- WHoC2 in Pnma: GGA-PBE average volume per atom 12.9 Å^3/atom
- Co2IO6 in P312: r²SCAN average volume per atom 10.4 Å^3/atom
- NiKS2 in I-42d: r²SCAN average volume per atom 23.2 Å^3/atom
- ZrBaO3 in Pnma: r²SCAN formation energy -3.43 eV per atom; vs measured: ZrBaO3 (cubic perovskite, Pm-3m): formation enthalpy = -1779 kJ/mol (powder, 298.15 K, bomb calorimetry)
- Tc2OsCrSr4O12 in P2_1: r²SCAN net spin moment 0.00 μB per atom
- Al3Pd2La in P6/mmm: GGA-PBE volumetric mass density 6.35 g/cm3, E_hull (compound itself excluded from the hull) -45 meV/atom, E_coh 4.50 eV per atom, total density of states (TDOS) at EF 0.47 per eV per atom
- KLiMn2O4 in C2/m: r2SCAN+U+rVV10 theoretical Eg 2.18 eV
- NbSiP in P4/nmm: GGA-PBE volumetric mass density 5.51 g/cm3, E_hull (compound itself excluded from the hull) -3 meV/atom, E_coh 5.70 eV per atom, total density of states (TDOS) at EF 0.24 per eV per atom
- BiNa2Cs in Pmmn: r2SCAN+rVV10 net spin moment 0.00 μB per atom
- RuPa2Si3 in P6/mmm: r²SCAN net spin moment 0.00 μB per atom
- CdAg2Se2 in P-3m1: r2SCAN+rVV10 modulus of rigidity 16 GPa, E-modulus 44.7 GPa
- Mn3NiO8 in R-3m: r2SCAN+U net spin moment 0.00 μB per atom